- KI, sheet: PW91 ionization potential 5.9 eV
- Al$_3$NPAs [P3m1, trigonal]: PBEsol lattice constant a 3.650 Å, lattice constant c 9.118 Å, density 3.170 g/cm³, mean distance to the nearest neighbour 2.158 Å
- MoGeSi [P2$_1$/m, monoclinic], +3% uniaxial strain along [100]: PBE longest distance from Ge to its first shell of neighbours 3.112 Å, mean transverse strain -0.654 %
- Cu$_2$Sc$_2$S$_3$Se [C2, monoclinic], at 1 GPa: PBEsol electron effective mass 0.91 m_e
- WMo$_3$S$_3$Se$_5$ [P3m1, trigonal], +2.4% biaxial strain in the (0001) plane: PBE+D3(BJ) hole mass (harmonic mean over directions) 0.778 m_e, energy relative to the unstrained cell 15.45 meV/atom, mean in-plane stress, positive in tension 5.412 GPa
- NiAs-type CrSb, spins ferromagnetic: PBE magnetic moment 1.4 μB/atom
- PdTe$_2$ [Pbca, orthorhombic]: vdW-DF-cx volume 25 Å³/atom [experiment: PdTe2 (P-3m1): volume 23.90 Å³/atom (113 K, diffraction)]
- Pb$_2$Ti$_2$P$_3$F$_3$ [Pmmm, orthorhombic], -4.5% biaxial strain in the (001) plane: LDA density of states within about 0.2 eV of the Fermi level 0.352 states/eV per atom, energy relative to the unstrained cell 44.20 meV/atom, mean in-plane stress, positive in tension -9.810 GPa
- SnSSe, sheet, +0.8% biaxial strain in its plane: r2SCAN+rVV10 calculated band gap 1.3 eV
- Ta$_4$NiAl$_{11}$ [C222, orthorhombic]: LDA volume 15 Å³/atom
- InGa$_2$AlO$_6$ [R3, rhombohedral], -0.5% uniaxial strain along [1-100]: PBEsol volume 10 Å³/atom
- Si$_3$C$_2$Ge [Imm2, orthorhombic], -1.6% uniaxial strain along [100]: PBEsol lattice constant a 3.153 Å, lattice constant b 10.21 Å, lattice constant c 4.835 Å, density 3.861 g/cm³, mean distance to the nearest neighbour 1.984 Å, shortest distance from C to its first shell of neighbours 1.908 Å
- LaVO$_3$ [Pm-3m, cubic], at 2 GPa: PBEsol magnetic moment 0.0 μB/atom
- Ti$_2$CO [P-6m2, hexagonal]: SevenNet-0 (machine-learned potential) bulk modulus 221 GPa
- TiSiO$_4$ [C2, monoclinic], +2% biaxial strain in the (001) plane, other dimensions held: MS2 (remark: doubtful) electron effective mass 7.73 m_e
- ZrO$_2$ [P4$_2$/nmc, tetragonal], +3% biaxial strain in the (001) plane: mBJ calculated band gap 4.4 eV [experiment: unstrained ZrO2 (tetragonal, P42/nmc): band gap 5.8 eV]
- WMoS2Se2 [P-6m2]: GFN1-xTB (tight binding) hole mass (harmonic mean over directions) 1.050 m_e, shear modulus (Hill average) 29.80 GPa, Young's modulus (Hill average) 75.48 GPa, elastic constant C11 166.6 GPa, elastic constant C12 31.85 GPa
- MoSSe, sheet: r²SCAN (remark: doubtful) ionization potential 6.2 eV
- Ba$_4$ZrSn$_3$O$_{12}$ [Im-3m, cubic]: SevenNet-0 (machine-learned potential) lowest optical phonon at the zone centre (negative if imaginary) 77.28 cm⁻¹
- Ni4Au3Ag2Sn3 [P-3m1]: PBEsol calculated band gap 0.0 eV
- ZrAgTeSe [R3m, rhombohedral], at 4 GPa: PET-OMAD-S (machine-learned potential) volume 22 Å³/atom
- CaHfFe4 [P-6m2], spins ferromagnetic: PBE magnetic moment 1.1 μB/atom
- Nb$_2$Cr$_2$CN [P4mm, tetragonal], -3% uniaxial strain along [100]: r²SCAN density of states within about 0.2 eV of the Fermi level 0.372 states/eV per atom, energy relative to the unstrained cell 15.18 meV/atom, uniaxial stress, positive in tension -14.88 GPa
- Ba$_2$ZrTiO$_6$ [P4/mmm, tetragonal], +1% uniaxial strain along [110]: PBEsol lattice constant a 5.778 Å, lattice constant c 4.093 Å, density 6.194 g/cm³, mean distance to the nearest neighbour 2.181 Å, shortest distance from Ti to its first shell of neighbours 1.968 Å, longest distance from Ti to its first shell of neighbours 2.047 Å